Calculated properties

Crystal, Symmetry, Case, Functional, Remark, Result, lab value
MnSc2Se2S2, Cm, (20-1) face, r²SCAN, -, γ_surf 0.5 J m⁻², -
BaSm2CoO5, Immm, -, r2SCAN+U, -, bulk elastic modulus 136 GPa, -
magnesium hexafluorotitanate, R-3, -, r²SCAN, -, D_calc 2.92 g/cm3; energy relative to the most stable decomposition products -63 meV atom⁻¹; cohesive energy (E_coh) 5.22 eV atom⁻¹, -
MgMnTi2O6, R-3, -, r2SCAN+U, -, volume per atom 11 A^3/atom, -
zinc-blende gallium antimonide, -, -, the RPA on the bulk modulus (on r2SCAN's orbitals), -, bulk modulus K calculated within the RPA 57.3 GPa, bulk modulus = 57 GPa (zincblende)
U3Co2Si7, Cmmm, no spin, r²SCAN, -, formation energy per atom -0.4 eV atom⁻¹, -
chromium pentafluoride, Pbcm, -, derived from the RPA on the spins' coupling (on r2SCAN+U's orbitals), too small to rank the orders, EFM − E_AFM for the lowest antiparallel configuration (RPA) 3.1 meV per magnetic atom, -
Ag2InGaTe4, I-4, (102) face, r2SCAN+rVV10, -, γ_surf 0.4 J m⁻², -
α-copper metavanadate, P-1, -, r2SCAN+U+rVV10, -, site magnetic moment (max.) 0.71 μ_B; μ_0M_s 0.00 T; E(lowest non-FM order) − E(FM) -5.7 meV per magnetic atom, "ordered moment = 0.7 μB (triclinic, for Cu, 0 K, powder neutron diffraction with NMR extrapolation)"
LiCaBi, F-43m, -, r²SCAN, -, net magnetization 0.0 Bohr magnetons per atom, -
Fe8Ir, I4/mmm, (310) face, r²SCAN, -, work function 4.0 eV, -
Cu3Ni4ScO12, Im-3, -, r²SCAN, -, formation energy per atom -1.2 eV atom⁻¹, -